Computed values

With PET-OMat-S (machine-learned potential), we obtain for ZrO2 (space group #29) (-1% biaxial strain in the (100) plane) a total energy per atom referenced to zero strain of 2.946 meV per atom and a mean in-plane normal stress in the tension-positive convention of -4.046 GPa.
With PBEsol, we obtain for ScCu3Ga2O6 (space group #12) an electron effective mass m* of 0.58 m_e.
With PBEsol, we obtain for MgO (space group Fm-3m) (+1.6% biaxial strain in the (111) plane) a total energy per atom referenced to zero strain of 5.635 meV per atom and a mean in-plane normal stress in the tension-positive convention of 5.847 GPa.
With PBEsol, we obtain for HfZr2NbO8 (space group #25) (+1.5% uniaxial strain along [100]) a lattice parameter along the a axis of 3.615 angstrom, a b of 3.533 angstrom, a unit cell dimension c of 10.20 angstrom, a theoretical density of 7.416 g/cm^3, a nearest-neighbor distance averaged over all atoms of 2.059 angstrom and a shortest Hf nearest-neighbour distance of 2.051 angstrom.
Calculations on CdZnSn4O10 (space group Amm2) with LAK yield an electron effective mass m* of 0.24 m_e.
With PBE, we obtain for GaScO3 (space group #156) a hole effective mass (harmonic mean over directions) of 1.022 m_e.
With GFN1-xTB (tight binding), we obtain for InGa5Al2P8 (space group #8) a frequency of the lowest Γ-point optical mode (negative values denote imaginary frequencies) of 47.25 cm⁻¹.
With HSE06@PBE, we obtain for PbCd3Se4 (space group #8) (+2.4% biaxial strain in the (100) plane) a computed minimum direct band gap of 2.196 eV.
Calculations on SrHgPBr (space group #25) with PBE yield a frequency of the lowest Γ-point optical mode (negative values denote imaginary frequencies) of 34.80 cm⁻¹.
Calculations on a freestanding sheet of MoReTe4 with PBEsol yield a near-Fermi-level density of states (DOS, window half-width ≈ 0.2 eV) of 0.369 states/eV per atom.
Calculations on MgAuGa (space group #189) with r2SCAN yield a volume of 17 Å³ per atom. Experiment gives MgAuGa (P-62m) a volume of 17.62 Å³/atom (296 K, diffraction).
With PBEsol, we obtain for Pb2HfTiO6 (space group #107) (-2% biaxial strain in the (100) plane) a volume of 13 Å³ per atom.
With PBEsol, we obtain for a freestanding sheet of Ti3S4Se2 a nearest-neighbor distance averaged over all atoms of 2.420 angstrom, an out-of-plane distance between the outermost atoms of 3.228 angstrom, a lattice parameter along the a axis of 3.383 angstrom, a b of 17.62 angstrom and a Ti-site bond length averaged over the 6 nearest neighbours of 2.448 angstrom.
Calculations on B2 MgAg (space group Pm-3m) (at 8 GPa) with PBEsol yield a lattice parameter along the a axis of 3.185 angstrom, a theoretical density of 6.792 g/cm^3, a nearest-neighbor distance averaged over all atoms of 2.758 angstrom, a shortest Mg nearest-neighbour distance of 2.758 angstrom, a largest Mg–ligand distance in the first coordination shell of 2.758 angstrom and a ΔV/V0 of -8.449 %. In experiments on MgAg (beta', Pm-3m) at ambient pressure, the density is 6.111 g/cm³ (single crystal, 77 K). In experiments on MgAg (CsCl type, Pm-3m) at ambient pressure, a = 3.31 Å (298 K).
With r2SCAN, we obtain for B2 ScCu a near-Fermi-level density of states (DOS, window half-width ≈ 0.2 eV) of 0.633 states/eV per atom, a Fermi-surface average of vF of 5.439 10⁵ m/s, a GH of 43.90 GPa, an isotropic Young's modulus in the Voigt–Reuss–Hill (VRH) scheme of 114.3 GPa, a C11 of 142.7 GPa and a C12 of 73.09 GPa.
Calculations on Zr2TiC3 (space group #164) with optB88-vdW yield a near-Fermi-level density of states (DOS, window half-width ≈ 0.2 eV) of 0.151 states/eV per atom.
Calculations on ordered Sn0.5Ge0.25Si0.25 (space group #25) (-1% uniaxial strain along [001]) with GFN1-xTB (tight binding) yield a total energy per atom referenced to zero strain of 0.321 meV per atom and a stress along the uniaxial loading direction (positive for tension) of -0.402 GPa.
Calculations on SnSi7 (space group Cm) with LDA yield a volume of 21 Å³ per atom.
With PBE, we obtain for antifluorite Mg2Pb (+2% uniaxial strain along [110], other dimensions held) a near-Fermi-level density of states (DOS, window half-width ≈ 0.2 eV) of 0.108 states/eV per atom, a total energy per atom referenced to zero strain of 2.449 meV per atom and a stress along the uniaxial loading direction (positive for tension) of 1.163 GPa.
Calculations on Ni2Cu3 (space group #166) (+3% uniaxial strain along [0001]) with r2SCAN (remark: doubtful) yield a total magnetic moment per atom of 0.1 μB/atom.
Calculations on BaSrZr2O6 (space group #38) (+1.5% uniaxial strain along [010], other dimensions held) with LDA yield an electron effective mass m* of 0.51 m_e.
Calculations on CaHgCl4 (space group P-4m2) with PBE+D3(BJ) yield a volume of 26 Å³ per atom.
Calculations on Hf4ZrNbN6 (space group #156) (+3% biaxial strain in the (0001) plane) with SCAN yield a computed Eg of 0.0 eV.
With r2SCAN, we obtain for BaPbZr2O6 (space group #8) (remark: doubtful: it includes the strain energy of another functional's geometry) a structural energy difference relative to the Amm2 form of -0.03 meV per atom.
Calculations on InGaPSb (space group #156) with PBEsol yield a lattice parameter along the a axis of 4.221 angstrom, a unit cell dimension c of 6.953 angstrom, a theoretical density of 5.220 g/cm^3, a nearest-neighbor distance averaged over all atoms of 2.480 angstrom, a shortest In nearest-neighbour distance of 2.571 angstrom and a largest In–ligand distance in the first coordination shell of 2.818 angstrom.
Calculations on Li2EuSiO4 (space group #152) with PBE+U yield a maximum spin magnetic moment on a single atom of 6.740 μ_B.
Calculations on Sc2GeSiO7 (space group #8) (-0.8% biaxial strain in the (001) plane) with PBEsol yield a lattice parameter along the a axis of 6.411 angstrom, a b of 8.536 angstrom, a unit cell dimension c of 4.853 angstrom, a theoretical density of 3.868 g/cm^3, a nearest-neighbor distance averaged over all atoms of 1.750 angstrom and a shortest Si nearest-neighbour distance of 1.605 angstrom.
With PET-OMat-S (machine-learned potential), we obtain for a freestanding sheet of HfSn2SSe5 (-0.5% uniaxial strain along a shortest lattice vector) a total energy per atom referenced to zero strain of 0.183 meV per atom and a 2D uniaxial stress σ (positive in tension) of -0.281 N/m.
Calculations on Fe6PbCSn3 (space group #194) with PBE yield a lattice parameter along the a axis of 5.415 angstrom and a unit cell dimension c of 13.43 angstrom.
With PET-OMAD-S (machine-learned potential), we obtain for ordered Ta0.2Nb0.8N (space group #166) a bulk elastic modulus of 337 GPa.
With Tersoff (force field), we obtain for ordered Ge0.25Si0.75 (space group #10) (-2.4% biaxial strain in the (100) plane, other dimensions held) a total energy per atom referenced to zero strain of 17.90 meV per atom and a mean in-plane normal stress in the tension-positive convention of -6.087 GPa.
With HSE06@PBE, we obtain for β-quartz SiO2 (+2.25% shear strain between [1-100] and [11-20]) a computed Eg of 7.5 eV. As measured, unstrained SiO2 (phase not stated) has a band gap of 9.0 eV (300 K).